DFT results

1. monoclinic ordered Ga$_{0.5}$Al$_{0.5}$NO$_{4}$ in No. 5: DFT-PBE B$_{0}$ 45 GPa
2. GeTe in F-43m: DFT-PBEsol ΔE$_{f}$ 0.2 eV per atom [experimental value: GeTe (R3m): formation enthalpy -7.8 kcal/mol (298 K)]
3. wurtzite AlSb in P63mc, +4.5% shear strain between [11-20] and [0001]: HSE06@PBE calculated direct gap E$_{g}$,dir 1.429 eV [experimental value: unstrained AlSb (F-43m): smallest direct gap 2.2 eV (Gamma-point gap)]
4. PbAl2TiO6 in P4/mmm, on the lattice of PbAl2HfO6: SCAN (remark: doubtful) average electron effective mass 1.21 m0
5. trigonal ordered Ga$_{0.5}$Al$_{0.5}$N in No. 156, -1.6% biaxial strain in the (0001) plane: DFT-PBE softest optical mode frequency at q = 0 (negative if unstable) 178.2 cm-1
6. tetragonal HfAl$_{2}$SrO$_{6}$ in No. 123: revPBE ΔE$_{f}$ -2.7 eV per atom
7. WO3 in P4/nmm, -1.5% biaxial strain in the (100) plane: DFT-r2SCAN strain-induced change in total energy 4.938 meV/atom, mean in-plane stress (negative in compression) -3.891 GPa
8. orthorhombic cesium vanadium trioxide in No. 57: PBE+U volume 21 Å³/atom [experimental value: volume 19.11 Å³/atom (diffraction)]